Calculated properties

| Formula | Symmetry | Case | Method | Remark | Result | experiment |
|---|---|---|---|---|---|---|
| BaIn2O4 | R-3m | +1.8% shear strain between [1-100] and [11-20] | r2SCAN+D3(BJ) | - | calculated smallest direct gap 1.663 eV | unstrained BaIn2O4 (monoclinic, P21/c): band gap 2.8 eV (powder, diffuse reflectance) |
| C27H22N2O | P-1 | at 1 GPa | non-SCC DFTB+LJ (tight binding) | - | calculated smallest direct gap 2.433 eV | - |
| rutile tin dioxide | - | -2.25% biaxial strain in (100), no Poisson relaxation | GLLB-SC | - | calculated smallest direct gap 3.902 eV | unstrained SnO2 (tetragonal, P42/mnm): band gap 3.6 eV |
| C6H11NS5 | P1, #1 | - | rVV10 | - | calculated smallest direct gap 1.982 eV | - |
| SnC2N2Se2 | P-1 | at 2 GPa | GW (G0W0 from r2SCAN) | - | calculated smallest direct gap 3.348 eV | - |
| Y6MoO12 | R-3, #148 | - | HSE06 | - | calculated smallest direct gap 3.900 eV | - |
| SnGe3Se3Te | Amm2 | -1% biaxial strain in the (100) plane | r2SCAN0 | - | calculated smallest direct gap 1.094 eV; median energy of the optical transitions 2.555 eV | - |
| orthorhombic AgCNS | - | - | TASK | - | calculated smallest direct gap 3.683 eV | - |
| YScO4 | Cm, #8 | biaxially strained by -0.5% in the (001) plane | DD-r2SCANH | - | calculated smallest direct gap 6.362 eV | - |
| C11H7N | P21, #4 | biaxially strained by +2.25% in the (001) plane | LDA | - | calculated smallest direct gap 2.650 eV | - |
| Ga2B3N5 | Cm, #8 | - | HSE06 | - | calculated smallest direct gap 5.108 eV | - |
| Ag5F4Br | I4/m, #87 | - | r2SCAN | - | calculated smallest direct gap 0.688 eV | - |
| ordered NaSbTe0.5Se1.5 | P1, #1 | - | HLE17 | - | calculated smallest direct gap 1.112 eV | - |
| CH3F | P21/c, #14 | at a pressure of 2 GPa | evGW0@r2SCAN | doubtful: the cells may differ in a second way, such as a distortion that only some of them made, so their differences needn't come from the stated change | calculated smallest direct gap 12.00 eV | - |
| Tl5HF4 | C2/m, #12 | - | TASK | - | calculated smallest direct gap 2.731 eV | - |
| Pt5PdS12 | C2/m, #12 | uniaxial [100] strain of +0.8% | CAM-B3LYP | - | calculated smallest direct gap 3.755 eV | - |
| NaTaI6 | C2/m, #12 | biaxially strained by +2% in the (010) plane | HSE06+D3 | - | calculated smallest direct gap 1.821 eV; energy relative to the unstrained cell 1.970 meV/atom; mean in-plane stress, positive in tension 0.380 GPa | - |
| Ta2O5 (tantalum pentoxide) | Cmmm, #65 | applied [001]–[100] shear of +1.8% | DSH | - | calculated smallest direct gap 5.260 eV | unstrained Ta2O5 (Amm2): band gap 4.0 eV (powder, diffuse reflectance) |
| ordered Cd0.625Zn0.375S0.875Te0.125 | Cm, #8 | - | HSE06 | - | calculated smallest direct gap 2.001 eV | - |
| CaIrO3-type Al2O3 | Cmcm | - | HSE06 | - | calculated smallest direct gap 6.536 eV | Al2O3 (α, R-3c): band gap 8.8 eV (300 K) |
| NaInS2 | I-42d | - | r2SCAN+rVV10 | - | calculated smallest direct gap 2.486 eV | - |
| Bi2S3 (bismuth sulfide) | Pccn, #56 | biaxially strained by +2.4% in the (001) plane | HSE06 | - | calculated smallest direct gap 2.551 eV | Bi2S3 (Pnma): smallest direct gap 1.7 eV (electrodeposited film) |
| La3Ag3Sb4 | I-43d, #220 | keeping the La3Au3Sb4 lattice | r2SCAN | - | calculated smallest direct gap 0.737 eV | - |
| MgAl2GeO6 | P-3m1, #164 | - | LDA | doubtful: the gap is so narrow that the bands may be crossed or inverted | calculated smallest direct gap 0.094 eV | - |
| Mg2Pb3Se3S2 | Imm2, #44 | [100] axis strained by +1.5%, remaining dimensions unchanged | PBEsol | - | calculated smallest direct gap 0.893 eV | - |
| ordered Cd0.5Zn0.5Se0.875Te0.125 | Pmm2, #25 | - | HSE06 | - | calculated smallest direct gap 1.604 eV | - |
| C9H7P3 | P-1 | - | rVV10 | - | calculated smallest direct gap 1.111 eV | - |
| ZrTiSnS6 | R3, #146 | biaxially strained by -1% in the (0001) plane | LDA | - | calculated smallest direct gap 0.755 eV | - |
| CH5NS2 | Pc, #7 | at a pressure of 4 GPa | HSE06+D3 | - | calculated smallest direct gap 2.268 eV | - |
| AlSe (aluminum monoselenide) | Pnnm, #58 | - | PBEsol | - | calculated smallest direct gap 1.628 eV | - |
| ordered Mg0.5Hg0.5S | Cm, #8 | biaxially strained by -2% in the (001) plane | PBEsol | - | calculated smallest direct gap 1.054 eV | - |
| InGaAl4Sb4As2 | Cm | - | revM11 | - | calculated smallest direct gap 5.170 eV | - |